Calculated properties

* InScO₃ (R32, rhombohedral): LDA conduction-band effective mass 0.35 m_e
* tetragonal perovskite barium titanium oxide: GW (G0W0 from PBE) theoretical smallest direct gap 3.735 eV [experiment: smallest direct gap 3.05 eV (298 K, optical absorption)]
* GeSi2O6 (C2), +3% uniaxial strain along [100]: r2SCAN volume per atom 13 Å³/atom
* HgZnSe₂ (P3m1, trigonal), uniaxial strain ∥ [0001]: +2%, transverse dimensions constant: Stillinger-Weber (force field) lowest Γ-point phonon frequency excluding acoustic modes (imaginary reported as negative) 59.58 cm⁻¹
* TiSTe, sheet, ε_biax = +3% in plane: r2SCAN total energy per atom referenced to zero strain 14.05 meV/atom, average in-plane stress σ2D (+ tensile, − compressive) 2.214 N/m
* Ta5Nb (P2/m), +1.5% biaxial strain in the (001) plane, other dimensions held: r2SCAN density of states within about 0.2 eV of the Fermi energy 1.280 states/eV per atom, total energy per atom referenced to zero strain 10.65 meV/atom, average in-plane normal stress (+ tensile, − compressive) 6.250 GPa
* AgCuIn₂Se₂S₂ (P4̄, tetragonal): PET-MAD-S 1.6 (machine-learned potential) volume per atom 24 Å³/atom
* Ga₈P₇Sb (Cm, monoclinic), uniaxially strained by +4.5% along [010]: PET-OMat-S (machine-learned potential) volume per atom 22 Å³/atom
* PtAsF, sheet, uniaxial ΔL/L0 = +3% along the in-plane direction orthogonal to a shortest lattice vector: LDA lowest Γ-point phonon frequency excluding acoustic modes (imaginary reported as negative) 183.1 cm⁻¹
* WMoS₃Se (P3m1, trigonal), biaxially strained by +2% in the (0001) plane: GFN1-xTB (tight binding) volume per atom 18 Å³/atom
* AlB2N3 (Cmc21): SevenNet-l3i5 (machine-learned potential) formation energy from the elements -1.0 eV atom⁻¹
* Al₂PAs (R3m, rhombohedral): GFN1-xTB (tight binding) volume per atom 21 Å³/atom
* K₂BiSbTe₄ (C2/m, monoclinic): PBEsol (remark: without LO-TO splitting) maximum zone-center phonon frequency (no LO-TO splitting) 146 cm⁻¹
* PdAg₃Cu₂Sn₂ (Pm, monoclinic): PBE density of states within about 0.2 eV of the Fermi energy 0.307 states/eV per atom
* MgCoO₂ (P3m1, trigonal): PBE (remark: not the ground state) formation energy from the elements -1.7 eV atom⁻¹
* tantalum monocarbide (TaC) (P6₃/mmc, hexagonal): rVV10 density of states within about 0.2 eV of the Fermi energy 0.431 states/eV per atom, average band velocity magnitude at EF 6.127 10⁵ m/s
* Al4AsPSb2 (Fmm2): LDA conduction-band effective mass 0.20 m_e
* Ir₂ClBr₅ (Amm2, orthorhombic): PBE (remark: doubtful: it includes the strain energy of another functional's geometry) formation energy from the elements -0.4 eV atom⁻¹
* Sn₃SeTe₂ (C2/m, monoclinic): mBJ (remark: doubtful: so small a gap may close between the k-points) theoretical VBM–CBM gap 0.1 eV
* KYS2 (R-3m), +1.5% uniaxial strain along [11-20]: r2SCAN volume per atom 26 Å³/atom [experiment: unstrained KYS2 (R-3m): volume 25.54 Å³/atom (293 K, diffraction)]
* KWO₃ (Pm3̄m, cubic): r2SCAN+D3(BJ) density of states within about 0.2 eV of the Fermi energy 0.199 states/eV per atom
* Cu2O (Pn-3m), +1.5% uniaxial strain along [001]: HSEsol theoretical VBM–CBM gap 1.9 eV [experiment: unstrained Cu2O (Pn-3m): band gap 2.17 eV]
* zincblende SiSn, uniaxially strained by +1% along [111]: rSCAN hole conductivity effective mass (directional harmonic mean) 0.102 m_e, total energy per atom referenced to zero strain 1.039 meV/atom, tension-positive uniaxial stress 1.212 GPa
* monoclinic niobium(IV) telluride (C2/m, monoclinic), biaxially strained by +1.6% in the (001) plane: PBE+D3(BJ) theoretical VBM–CBM gap 0.0 eV [experiment: unstrained NbTe2 (C2/m): band gap 0 eV (a metal, no gap)]
* W₂SeTe₃ (P3m1, trigonal), P3m1 chemical order, 20% hetero-pairs: PBE+D3(BJ) lattice parameter along the a axis 3.443 angstrom, lattice constant c 13.50 angstrom, mass per unit volume 9.942 g/cm³, average nearest-neighbor distance 2.665 angstrom
* AlGa₃P₄ (P4̄3m, cubic), biaxially strained by +1.2% in the (001) plane: GW (G0W0 from PBEsol) theoretical VBM–CBM gap 1.8 eV
* YW₆P₄Cl₄ (P1̄, triclinic): PBE formation energy from the elements -0.3 eV atom⁻¹
* BeS₂ (Cccm, orthorhombic), biaxially strained by +3% in the (001) plane: SCAN hole conductivity effective mass (directional harmonic mean) 0.337 m_e, total energy per atom referenced to zero strain 13.15 meV/atom, average in-plane normal stress (+ tensile, − compressive) 3.007 GPa
* RuCo2NiSi8 (Pmmm), +2.4% shear strain between [010] and [100]: PET-OMat-S (machine-learned potential) total energy per atom referenced to zero strain 1.547 meV/atom, σ_shear 1.563 GPa
* Si₂CGe (I4̄2d, tetragonal), biaxially strained by +0.75% in the (100) plane: PBEsol lowest Γ-point phonon frequency excluding acoustic modes (imaginary reported as negative) 144.5 cm⁻¹
* Mg₂AsI (R3m, rhombohedral), under 2 GPa pressure: HSE06@PBE theoretical smallest direct gap 1.596 eV
* wurtzite gallium(III) nitride (P6₃mc, hexagonal), biaxially strained by +2% in the (0001) plane: HSE06@PBE theoretical VBM–CBM gap 2.6 eV [experiment: unstrained GaN (hexagonal, P63mc): band gap 3.4 eV]